Calculated properties

Q: What does r2SCAN+D3(BJ)-ATM give for SrPtO3 (space group Cmcm) (remark: without LO-TO splitting)?
A: The top zone-centre optical mode is 643 cm^-1.

Q: What does vdW-DF-cx give for L12 VPt3 (uniaxially strained by +2% along [111]) (remark: without LO-TO splitting)?
A: The top zone-centre optical mode is 190 cm^-1.

Q: What does PET-OMAD-S (machine-learned potential) give for Ba2ZrNbO6 (space group Fm-3m) (remark: without LO-TO splitting)?
A: The top zone-centre optical mode is 744 cm^-1.

Q: What does PBEsol+D4 give for CsNaH2 (space group R3m) (remark: without LO-TO splitting)?
A: The top zone-centre optical mode is 812 cm^-1.

Task: estimate the AM05 result for K5H4F (space group R-3m) (remark: without LO-TO splitting).
Answer: top zone-centre optical mode 786 cm^-1

Q: What does r²SCAN give for Cs2CaCl4 (space group I4/mmm) (remark: without LO-TO splitting)?
A: The top zone-centre optical mode is 288 cm^-1.

Q: What does GGA-PBEsol give for TiNbMo2 (space group Fm-3m) (remark: without LO-TO splitting)?
A: The top zone-centre optical mode is 275 cm^-1.

Q: What does rVV10 give for Ge3S2Se3Te (space group P3m1) (lattice parameters set to Hf3S2Se3Te values) (remark: without LO-TO splitting)?
A: The top zone-centre optical mode is 293 cm^-1.

Task: estimate the GGA-PBEsol result for HfHgTe2 (space group P3m1) (remark: without LO-TO splitting).
Answer: top zone-centre optical mode 184 cm^-1

Task: estimate the rVV10 result for 2H-NbS2 (space group P63/mmc) (+2% uniaxial strain along [11-20]) (remark: without LO-TO splitting).
Answer: top zone-centre optical mode 379 cm^-1
Measurements on unstrained NbS2 (3-layer polytype, R3m) find a highest zone-centre phonon of 450 cm⁻¹ (Raman spectroscopy).

Q: What does PET-OMat-S (machine-learned potential) give for Pt5Cu (space group P-62m) (remark: without LO-TO splitting)?
A: The top zone-centre optical mode is 179 cm^-1.

Q: What does GGA-PBEsol give for PbAs2O6 (space group P-31m) (remark: without LO-TO splitting)?
A: The top zone-centre optical mode is 713 cm^-1.

Task: estimate the GGA-PBEsol result for Pt2AgSn (space group Fm-3m) (remark: without LO-TO splitting).
Answer: top zone-centre optical mode 160 cm^-1

Q: What does r²SCAN give for Cd2ZnS2Te (space group P3m1) (remark: without LO-TO splitting)?
A: The top zone-centre optical mode is 297 cm^-1.

Q: What does r²SCAN give for CuSn2 (space group Fm-3m) (remark: without LO-TO splitting)?
A: The top zone-centre optical mode is 128 cm^-1.

Q: What does r²SCAN give for MgY3O (space group Pm-3m) (remark: without LO-TO splitting)?
A: The top zone-centre optical mode is 355 cm^-1.